Simulation summary

According to vdW-DF-cx, a neutral interstitial hydrogen atom in tetragonal AuHf (P4/nmm) (32-atom host supercell) has a density of states within about 0.4 eV of the Fermi level of 0.464 states/eV per atom. At the DFT (PBEsol) level, the (11-20) surface of RbAmO2F2 (R-3m) (8.5 Å film) shows a surface energy of 0.36 J/m². According to hybrid DFT (HSE06), Ta4CrW3N4 (I4mm) has a density of states within about 0.4 eV of the Fermi level of 0.227 states/eV per atom, a shear modulus (Hill average) of 206.5 GPa, a Young's modulus (Hill average) of 516.3 GPa, an energy of mixing from TaCrN and TaWN in the P4/nmm structure of 6.946 meV/atom, a Poisson's ratio (Hill average) of 0.250 and a longitudinal speed of sound in a polycrystal of 6.228 km/s. At the DFT (PBEsol) level, tetragonal InPt₆Sc (P4/mmm) shows a density of states within about 0.4 eV of the Fermi level of 0.591 states/eV per atom. At the DFT (r2SCAN) level, tetragonal ordered In₀.₂₅Ga₀.₇₅ (I4/mmm) shows a computed band gap of 0.00 eV. According to DFT (PBEsol), monoclinic Co₂NiRhRu (Cm) has a magnetic moment of 0.52 μB per atom. According to DFT (r2SCAN), tetragonal Al₃Ir (P4₂/mnm) has a formation energy of -0.61 eV per atom. At the PBEsol+DMFT level, arsenic at the vanadium position in CsCl-type RuV (1 of 16 replaced) shows a largest lasting moment of a d shell in the paramagnet of 0.770 μB and a largest instantaneous moment of a d shell of 1.975 μB. At the MACE-MPA-0 (machine-learned potential) level, U2N2Te (I4/mmm) shows a volume of 18.6 Å³ per atom. Measurements on it find a volume of 19.80 Å³/atom (diffraction). At the DFT (PBEsol) level, monoclinic CuGeHf₂(010) surface (P2₁/m) (3.7-Å-thick slab) shows a density of states within about 0.2 eV of the Fermi level of 1.193 states/eV per atom. According to DFT (r2SCAN), tetragonal Al₂Pd₅Y(100) surface (I4/mmm) (6.1-Å-thick slab) has a mean distance to the nearest neighbour of 2.599 Å, a distance between the film's outermost nuclei of 4.269 Å and a shortest distance between two atoms of 2.478 Å. At the DFT (r2SCAN) level, aluminum at the titanium position in tistarite (O₃Ti₂) (1 of 16 replaced) shows a density of states within about 0.4 eV of the Fermi level of 0.452 states/eV per atom. At the DFT (LDA) level, a 2D slab of monoclinic ordered Hf₀.₅Ti₀.₅Se₂ (C2/m) (thickness 1 layer) shows a work function of 5.56 eV. According to HSEsol+SOC, tetragonal AgCu₃Pt₈ (P-4m2) has a computed band gap of 0.00 eV. According to hybrid DFT (HSE06), a neutral S interstitial in BaMgSiS4 (P21/m) (28-atom cell) has a largest shift of a host atom of 1.240 Å. At the AM05 level, copper at the nickel position (11-fold site) in hexagonal As₄CaNi₆ (P-6m2) (1 of 18 replaced) shows a density of states within about 0.4 eV of the Fermi level of 0.603 states/eV per atom. According to MACE-MPA-0 (machine-learned potential), monoclinic Co₆Cu (C2/m) has a lowest optical phonon at the zone centre (negative if imaginary) of 124.7 cm⁻¹. According to hybrid DFT (HSE06), nickel at the copper position (next to 4 Al and 8 Cu) in tetragonal Al₄Cu₅ (I4/mmm) (1 of 15 replaced) has a density of states within about 0.4 eV of the Fermi level of 0.208 states/eV per atom. At the DFT (r2SCAN) level, monoclinic Pb₅SSe₃Te (Cm) shows a volume of 29.9 Å³ per atom. According to vdW-DF3-opt2, rhodium at the zinc position in ilmenite O₃SnZn (1 of 8 replaced) (remark: doubtful: it includes the strain energy of another functional's geometry) has a substitution energy of 2.94 eV. At the hybrid DFT (HSE06) level, a 2D slab of Pt₃Se₄Te₂ (remark: doubtful) shows an electron affinity of 3.81 eV. According to DFT (LDA), a neutral tin-on-thallium antisite defect in monoclinic S₃Sn₂Tl₂ (C2/c) (28-atom host supercell) has a computed widest gap near the Fermi level of 0.575 eV and a computed gap between filled and empty levels of 0.000 eV. At the DFT (r2SCAN) level, orthorhombic La₂PdRh₂(100) surface (Immm) (9.1-Å-thick slab) shows a surface energy of 1.17 J/m². According to DFT (PBEsol), triclinic AsHg₇Te₇Zn (P1) (two dopants in close proximity) (remark: doubtful: the reference from which the result counts may be unsound) has an interaction energy of the pair (negative for attraction) of 0.034 eV.